6H-SiC (space group P63mc), starting from the P63mc structure by DFT-PBEsol → calculated smallest valence-to-conduction band gap at the same k-point 3.016 eV [measured: SiC (3C, F-43m): smallest direct gap 6.0 eV (298 K)]
lithium bismuth niobium oxide Li2BiNbO6 (space group Amm2) by DFT-r2SCAN → calculated smallest valence-to-conduction band gap at the same k-point 0.991 eV
Ga7P4Sb3 (space group Cm), under biaxial strain of +1.5% in the (001) plane by PW91 (remark: doubtful: the gap is so narrow that the bands may be crossed or inverted) → calculated smallest valence-to-conduction band gap at the same k-point 0.057 eV
GeSnO4 (space group P21/c), +1.6% biaxial strain in the (001) plane, other dimensions held by HSE06@PBE → calculated smallest valence-to-conduction band gap at the same k-point 2.143 eV
Mg2Cd3STe4 (space group Cm), under uniaxial strain of -0.8% in the [010] direction by DFT-PBE → calculated smallest valence-to-conduction band gap at the same k-point 1.084 eV
ordered Mg0.2Zn0.8S (space group R3m), under biaxial strain of +3% in the (0001) plane by PBE0 → calculated smallest valence-to-conduction band gap at the same k-point 3.711 eV
Ge2N2O (space group Cmc21) by PBE0 → calculated smallest valence-to-conduction band gap at the same k-point 4.984 eV
cubic PbHfO3 (space group Pm-3m) by DFT-HSE06 → calculated smallest valence-to-conduction band gap at the same k-point 3.516 eV [measured: PbHfO3 (perovskite, Pbam): band gap 3.4 eV (optical measurement)]
B2NP (space group R3m), +2% biaxial strain in the (0001) plane by DFT-PBEsol → calculated smallest valence-to-conduction band gap at the same k-point 1.312 eV
tin magnesium oxide Sn5MgO6 (space group P4mm) by HSE06@PBE → calculated smallest valence-to-conduction band gap at the same k-point 1.973 eV
Hf2Sn2S7Se (space group Cm) by DFT-PBEsol → calculated smallest valence-to-conduction band gap at the same k-point 0.212 eV
SnSi5C6 (space group P3m1), ε = +2% along [0001], all other strain components zero by GFN1-xTB (tight binding) → calculated smallest valence-to-conduction band gap at the same k-point 2.460 eV
ZrSiC2 (space group P3m1), ε_biax = +1.6% in the (0001) plane, all other strains zero by DFT-PBEsol → calculated smallest valence-to-conduction band gap at the same k-point 0.972 eV
lead tin hafnium oxide Pb3SnHf2O9 (space group P4/mmm) by DFT-HSE06 → calculated smallest valence-to-conduction band gap at the same k-point 3.592 eV
ordered ZnS0.5Se0.5 (space group P-4m2), under biaxial strain of +1.5% in the (001) plane by HSE06@PBE → calculated smallest valence-to-conduction band gap at the same k-point 2.448 eV
strontium tin fluoride SrSnF4 (space group P21) by DFT-PBE → calculated smallest valence-to-conduction band gap at the same k-point 3.645 eV
Ag2AlGaS4 (space group I-4) by HSE06@PBE → calculated smallest valence-to-conduction band gap at the same k-point 2.691 eV
4H-ZnSe, under biaxial strain of +3.6% in the (0001) plane by DFT (LDA) → calculated smallest valence-to-conduction band gap at the same k-point 0.797 eV [measured: unstrained ZnSe (F-43m): band gap 2.82 eV]
tantalum niobium vanadium oxide TaNb2VO10 (space group Pm), under uniaxial strain of -0.75% in the [100] direction by MS2 → calculated smallest valence-to-conduction band gap at the same k-point 2.405 eV
scandium silver copper chloride Sc2AgCuCl8 (space group P-4) by HSEsol → calculated smallest valence-to-conduction band gap at the same k-point 4.035 eV
SiO2 (space group C2221) by DFT (LDA) → calculated smallest valence-to-conduction band gap at the same k-point 6.299 eV [measured: SiO2 (P42/mnm): optical gap 8.75 eV (single crystal, 290 K, optical absorption threshold)]
SnHfO2S (space group P4/mmm), at 2 GPa by DFT-PBE → calculated smallest valence-to-conduction band gap at the same k-point 0.790 eV
aluminum nitride AlN, at the lattice parameters of GaN by HSE06@PBE → calculated smallest valence-to-conduction band gap at the same k-point 4.816 eV [measured: unstrained AlN (2H, P63mc): band gap 6.2 eV (direct)]
GePbO2 (space group P4mm) by rev-vdW-DF2 → calculated smallest valence-to-conduction band gap at the same k-point 1.901 eV